Computed values

Mg2Co3Cu3C2 (P-4m2) was studied in MACE-MPA-0 (machine-learned potential), where its heat of formation equals 0.1 eV per atom. Within PET-OMat-S (machine-learned potential), AuAlSSe (Pmm2) (remark: doubtful: it includes the strain energy of another functional's geometry) is found to have a heat of formation of -0.3 eV per atom. CSi3O8 (Cmmm, #65) was studied in PBEsol, where its lowest ω_opt(Γ) (< 0 if imaginary) equals -642.5 cm-1. Within SCAN, scandium orthoniobate (P-4m2, #115) (remark: doubtful) is found to have an effective mass of electrons of 0.68 m0. Ba3Pb2 (P43212) was studied in LDA, where its mean atomic volume equals 38 A^3/atom. wurtzite gallium monoarsenide (P63mc, #186) was studied in MACE-MPA-0+D3(BJ) (machine-learned potential) (remark: without LO-TO splitting), where its ω_max(Γ) equals 256 cm-1. When GaAs (P63mc) is measured, the highest zone-centre phonon is 267 cm⁻¹ (nanostructure, Raman scattering at room temperature). W2Mo5N7 (P-6m2, #187) was studied in PBEsol, where its calculated Eg equals 0.0 eV. CsRbGe2Cl6 (P4/mmm, #123) was studied in MACE-MPA-0 (machine-learned potential), where its heat of formation equals -1.4 eV per atom. Within HSE06@PBE, WMoO6 (P4mm, #99) (under biaxial strain of -2% in the (001) plane) is found to have a calculated Eg of 1.8 eV. In2Ga2As3P (P3m1, #156) (under biaxial strain of +3% in the (10-10) plane) was studied in PET-OMAD-S (machine-learned potential), where its E(ε) − E(0) equals 15.79 meV per atom and its average in-plane stress (σxx + σyy)/2 (tensile > 0) equals 3.285 GPa. Within PET-OMAD-S (machine-learned potential), In3GaN4 (Pm, #6) (under biaxial strain of -2% in the (001) plane) is found to have an E(ε) − E(0) of 8.783 meV per atom and an average in-plane stress (σxx + σyy)/2 (tensile > 0) of -4.934 GPa. Within PBE, CsAgMoS4 (F-43m, #216) is found to have an effective mass of electrons of 1.51 m0. Within PET-OMat-S (machine-learned potential), TiTaAlC (P-3m1) (+1.5% biaxial strain in the (0001) plane) is found to have an E(ε) − E(0) of 6.371 meV per atom and an average in-plane stress (σxx + σyy)/2 (tensile > 0) of 4.660 GPa. Ge3SSeTe (Cm, #8) (uniaxial strain ε = +2.4% along [001]) was studied in LAK, where its calculated Eg equals 0.2 eV. CdSnS2 (R3m, #160) (uniaxial strain ε = -1.5% along [1-100]) was studied in PBE+D3(BJ), where its effective mass of electrons equals 0.52 m0. Within PBEsol, HfZr3O8 (C222) is found to have an elastic Debye temperature θD of 372.7 K. Within AM05, Sr2HfTiO6 (P4/mmm) is found to have a mean atomic volume of 13 A^3/atom. WMoCo6 (P-6m2) (+1% biaxial strain in the (0001) plane) was studied in LDA, where its net spin moment equals 0.1 μB per atom. Within PBE, TiTaRu2 (P4/mmm, #123) (cell parameters taken from TiWRu2) (remark: without LO-TO splitting) is found to have an ω_max(Γ) of 286 cm-1. Within PBE, rutile germanium(IV) oxide (+1.5% (001) biaxial strain, out-of-plane dimension fixed) is found to have an E(ε) − E(0) of 4.532 meV per atom and an average in-plane stress (σxx + σyy)/2 (tensile > 0) of 5.298 GPa. Within PBE, HfMo2IrO8 (C2/m, #12) is found to have a DOS within ~0.4 eV of EF of 0.352 states/eV per atom and an electron spin polarization in an energy window around EF of 66.28 %. GeSiCSn (Cm, #8) was studied in r2SCAN, where its unit-cell parameter a equals 13.49 angstrom, its length of lattice vector b equals 3.124 angstrom, its length of lattice vector c equals 7.163 angstrom, its crystallographic density Dx equals 5.239 g/cm³, its mean nearest-neighbour distance equals 2.089 angstrom and its lattice angle β of the conventional cell equals 103.7 deg. Within PBE, AlBNP (P3m1, #156) (-3% (0001) biaxial strain, out-of-plane dimension fixed) is found to have a static dielectric constant κ of 10. MoReS4 (P-6m2, #187) was studied in PBE+D3(BJ), where its DOS within ~0.2 eV of EF equals 0.559 states/eV per atom. B1-MoN (Fm-3m) was studied in revTPSS (remark: doubtful: it includes the strain energy of another functional's geometry), where its energy difference ΔE with respect to the P63mc phase equals 400.1 meV per atom. Ti2TaVSi4 (Pmmm, #47) was studied in MS2, where its DOS within ~0.2 eV of EF equals 0.501 states/eV per atom. Within PET-OMat-S (machine-learned potential), TiVSi4 (Amm2, #38) (under biaxial strain of +2.4% in the (010) plane) is found to have an E(ε) − E(0) of 9.285 meV per atom and an average in-plane stress (σxx + σyy)/2 (tensile > 0) of 4.727 GPa. Within MACE-MPA-0 (machine-learned potential), W3Mo5N8 (P-6m2, #187) (pressurized to 20 GPa) is found to have a mean atomic volume of 10 A^3/atom. Within LDA, Sn3Sb (Pmmm) is found to have a bulk modulus of 59 GPa. Within PBE, AgIn2 (R3m, #160) (pressurized to 2 GPa) is found to have a unit-cell parameter a of 3.360 angstrom, a length of lattice vector c of 21.00 angstrom, a crystallographic density Dx of 8.190 g/cm³, a mean nearest-neighbour distance of 2.947 angstrom, a d_min(In–first shell) of 2.945 angstrom and a d_max from In to its first coordination shell of 3.360 angstrom. zirconium(IV) silicate (F-43m, #216) was studied in HSE06@PBE, where its calculated Eg equals 6.5 eV. When ZrSiO4 (I41/amd) is measured, the band gap is 7.1 eV (estimate from synchrotron-excited luminescence spectra). Within PBE, Ag2CuAl (Pmm2) is found to have a crystallographic density Dx of 8.112 g/cm³, a mean nearest-neighbour distance of 2.740 angstrom, a unit-cell parameter a of 4.493 angstrom, a length of lattice vector b of 5.619 angstrom, a length of lattice vector c of 4.966 angstrom and an average nearest-neighbor distance at the 12-coordinate Al site of 2.804 angstrom.